DFT results

Crystal  Symmetry  Case  Method  Remark  Result  measured
trigonal ZrVI₆  P3̄1m  at 8 GPa  mBEEF  not the ground state  largest spin moment on one atom 2.524 μB  -
tetragonal Cs₂MoOF₅  I4mm  -  DD-r²SCANH  -  largest spin moment on one atom 0.568 μB  -
trigonal SrRuTeO₆  P312  at 10 GPa  r²SCAN+D3(BJ)  -  largest spin moment on one atom 1.272 μB  -
rhombohedral NaDyS₂  R3̄m  -2% biaxial strain in the (11-20) plane  r²SCAN+SOC  -  largest spin moment on one atom 4.746 μB; largest orbital moment on one atom, in size 0.709 μB  -
orthorhombic CuCrO₂  Cmcm  at 4.5 GPa  DD-r²SCANH  -  largest spin moment on one atom 2.526 μB  CuCrO2 (R-3m): ordered moment 2.8 μB (for Cr, give or take 0.2, the largest moment of an elliptical helix, at 5 K, by neutron diffraction, on a single crystal)
trigonal NiRe₂O₈  P3̄m1  +3% biaxial strain in the (0001) plane  SCAN+rVV10  -  largest spin moment on one atom 1.719 μB; energy relative to the unstrained cell 7.832 meV/atom; mean in-plane stress, positive in tension 2.583 GPa  -
orthorhombic Cs₂VI₃F  Immm  -  HSEsol  -  largest spin moment on one atom 2.435 μB  -
CaReF6  R-3  -  r²SCAN  -  largest spin moment on one atom 1.783 μB  -
cubic FeIr₇  Fm3̄m  -  r²SCAN+SOC  not the ground state  largest spin moment on one atom 3.426 μB; largest orbital moment on one atom, in size 0.080 μB  -
cubic TiCrNiAl  F4̄3m  +2.4% uniaxial strain along [001], other dimensions held  HSE  -  largest spin moment on one atom 3.796 μB; energy relative to the unstrained cell 4.556 meV/atom; uniaxial stress, positive in tension 4.216 GPa  -
rhombohedral Ni₂Ag₃  R3̄m  -  r²SCAN  doubtful  largest spin moment on one atom 0.738 μB  -
trigonal ordered CdMnSe₀.₅Te₁.₅  P3m1  on the lattice of Cd2Zn2SeTe3  HSE  -  largest spin moment on one atom 4.528 μB  -
orthorhombic MnO  Cmc2₁  -  SCAN+rVV10  -  largest spin moment on one atom 4.253 μB  MnO (Fm-3m): ordered moment 5 μB (for Mn, neutron diffraction)
monoclinic Mg₅VO₆  C2/m  -  BLYP  -  largest spin moment on one atom 2.576 μB  -
Mn2CoAl  F-43m  +1% uniaxial strain along [001], other dimensions held  HSE  -  largest spin moment on one atom 3.757 μB; energy relative to the unstrained cell 0.691 meV/atom; uniaxial stress, positive in tension 1.849 GPa  -
trigonal BaIrSiO₆  P312  +2% uniaxial strain along [11-20]  HSE  -  largest spin moment on one atom 1.354 μB; energy relative to the unstrained cell 2.947 meV/atom; uniaxial stress, positive in tension 3.492 GPa  -
rhombohedral CaNi₄O₈  R3̄m  -  rev-vdW-DF2+U  -  largest spin moment on one atom 1.729 μB  -
monoclinic CuNiGe₃O₈  Cm  -2.25% biaxial strain in the (100) plane, other dimensions held  HSE  -  largest spin moment on one atom 1.730 μB; mean in-plane stress, positive in tension -12.47 GPa  -
trigonal InGeCrF₆  P3  +1.5% uniaxial strain along [11-20]  LDA  -  largest spin moment on one atom 2.698 μB  -
tetragonal Sr₂Ag₂NiO₂Se₂  I4/mmm  -  HSE  -  largest spin moment on one atom 0.002 μB  -
rhombohedral LiFeZrSnO₆  R3  -  PBEsol+SOC  not the ground state  largest spin moment on one atom 3.985 μB; largest orbital moment on one atom, in size 0.018 μB  -
tetragonal TiNiIrSn  I4̄m2  on the lattice of TiIrRhSn  GGA-PBEsol  -  largest spin moment on one atom 0.443 μB  -
CuC4N2H4Cl2  C2/m  at 6 GPa  HSE06+D3(BJ)  -  largest spin moment on one atom 0.685 μB  -
trigonal BaIrPdO₆  P312  -1.6% biaxial strain in the (0001) plane  MS1  -  largest spin moment on one atom 1.403 μB; energy relative to the unstrained cell 5.136 meV/atom; mean in-plane stress, positive in tension -3.230 GPa  -
CsRhF6  R-3  -  HISS  -  largest spin moment on one atom 1.274 μB  -
SrCuBr4  I4/mcm  -  SCAN  -  largest spin moment on one atom 0.501 μB  -
tetragonal MnBeZn₂O₄  I4̄2m  -  MS1  -  largest spin moment on one atom 4.447 μB  -
pyrochlore Lu₂V₂O₇  -  at 12 GPa  HSE  -  largest spin moment on one atom 0.863 μB  Lu2V2O7 (Fd-3m) at ambient pressure: ordered moment 0.97 μB (powder, for V, 5 K, SQUID saturation moment per V)
MnNbVO6  P1  -  vdW-DF-C09  -  largest spin moment on one atom 4.291 μB  -
V2O2IBr3  P1  -  optB88-vdW  -  largest spin moment on one atom 1.039 μB  -
Rb2VF4  I4/mmm  +0.5% biaxial strain in the (001) plane  LC-ωPBE  -  largest spin moment on one atom 2.444 μB; energy relative to the unstrained cell 0.295 meV/atom; mean in-plane stress, positive in tension 0.531 GPa  -
orthorhombic SrCu₃O₄  Cmmm  -  r²SCAN  -  largest spin moment on one atom 0.573 μB  -